ScIn3N4 (Pc, No. 7) | r2SCAN | volume: 15.3 Å³/atom
HgPbSSe (P4/mmm, No. 123), in the PbCdSSe lattice | PBEsol | mean distance to the nearest neighbour: 2.865 Å | mean distance from the Hg site to its 6 nearest neighbours: 2.882 Å
rock-salt AgBr (Fm-3m) | GFN1-xTB (tight binding) (remark: doubtful) | hole mass (harmonic mean over directions): 0.695 m_e; vs expt.: hole mass = 1.1 m_e (polaron mass, cyclotron resonance)
aluminium oxide (R3m, No. 160), -1% (0001) biaxial strain | rigid-ion Morse (force field) (remark: without LO-TO splitting) | highest zone-center phonon frequency: 890 cm-1; vs expt.: unstrained Al2O3 (corundum, R-3c): highest zone-centre phonon = 751 cm⁻¹ (ceramic, Raman backscattering)
magnesium metasilicate (R32, No. 155) | MACE-MPA-0+D3(BJ) (machine-learned potential) | shear modulus (Hill average): 124.6 GPa | Young's modulus (Hill average): 313.3 GPa | elastic constant C11: 374.2 GPa | elastic constant C12: 155.8 GPa | elastic constant C13: 109.2 GPa | elastic constant C33: 438.5 GPa; vs expt.: MgSiO3 (perovskite): shear modulus = 177 GPa (single crystal, aggregate average, Brillouin spectroscopy); MgSiO3 (phase not stated): Young's modulus = 90 GPa (ceramic)
Al3GaInP5 (Imm2, No. 44), -1.2% (010) biaxial strain | PBEsol | hole mass (harmonic mean over directions): 0.292 m_e | energy relative to the unstrained cell: 3.252 meV/atom | mean in-plane stress, positive in tension: -2.002 GPa
Si2CGe (Cm, No. 8), +2.4% [100] uniaxial strain | PBEsol | volume: 15.1 Å³/atom
SnCSi6 (P-42m, No. 111) | GFN1-xTB (tight binding) | volume: 19.7 Å³/atom
Zr2Nb3N5 (R-3m) | PBEsol (remark: doubtful) | density of states within about 0.2 eV of the Fermi level: 0.463 states/eV per atom
GeSi2O6 (C2), -0.75% uniaxial strain along [001] | r2SCAN | mean electron effective mass: 0.53 m_e
SnTiCaSrO6 (Pmmm, No. 47) | PBEsol | volume: 12.4 Å³/atom
B2 MgLa (Pm-3m) | PBE | elastic constant C44: 36.51 GPa | Poisson's ratio (Hill average): 0.245 | longitudinal speed of sound in a polycrystal: 3.803 km/s | transverse speed of sound in a polycrystal: 2.211 km/s | elastic Debye temperature: 232.1 K
paraelectric LN, +3% (0001) biaxial strain | PBE | energy relative to the unstrained cell: 14.28 meV/atom | mean in-plane stress, positive in tension: 6.945 GPa
NbPb2ScO6 (Pmm2, No. 25), -0.8% [010] uniaxial strain | TPSS (remark: doubtful) | mean electron effective mass: 0.93 m_e
Na3K2Br5 (I4/mmm, No. 139), in the K2Na3Cl5 lattice | r2SCAN | lowest optical phonon at the zone centre (negative if imaginary): 29.03 cm⁻¹ | mean electronic relative permittivity: 2.779 | long-wavelength refractive index (mean over directions): 1.667 | birefringence (extraordinary less ordinary index): -0.007
PtHf4S8TeSe, two-dimensional crystal, biaxial strain ε_∥ = +0.75% | r2SCAN (remark: doubtful: the k-points may have missed a band edge, or a crossing of bands) | electron affinity: 5.02 eV
platinum monogermanide (F-43m, No. 216) | PET-MAD-S 1.6 (machine-learned potential) | volume: 21.6 Å³/atom; vs expt.: PtGe (Pnma): volume = 16.08 Å³/atom (diffraction)
Fe7O8 (R-3m, No. 166), -3% [0001] uniaxial strain | LDA | net magnetic moment: 0.25 μB/atom
Al4P2BiSb (Pmm2, No. 25) | MACE-MPA-0 (machine-learned potential) (remark: without LO-TO splitting) | highest zone-center phonon frequency: 364 cm-1
beta-trisilicon tetranitride, +1.5% [0001] uniaxial strain | PET-OMAD-S+D3(BJ) (machine-learned potential) (remark: without LO-TO splitting) | highest zone-center phonon frequency: 1027 cm-1; vs expt.: unstrained Si3N4 (beta, P63/m): highest zone-centre phonon = 1045 cm⁻¹ (ceramic, 300 K, micro-Raman)
WTa2N3 (P-62m, No. 189) | PBEsol | volume: 11.1 Å³/atom
Hg2In2O5, sheet | PBEsol (remark: doubtful: the gap is so narrow that the bands may be crossed or inverted) | computed smallest direct gap: 0.131 eV
NiCo3Si8 (C2/m, No. 12), -0.5% [010] uniaxial strain | r2SCAN | lattice constant a: 12.50 Å | lattice constant b: 3.742 Å | lattice constant c: 6.526 Å | density: 5.080 g/cm³ | mean distance to the nearest neighbour: 2.293 Å | shortest distance from Co to its first shell of neighbours: 2.285 Å
GaInS2 (R3m, No. 160), -2% (0001) biaxial strain | r2SCAN+D4 | mean electron effective mass: 0.40 m_e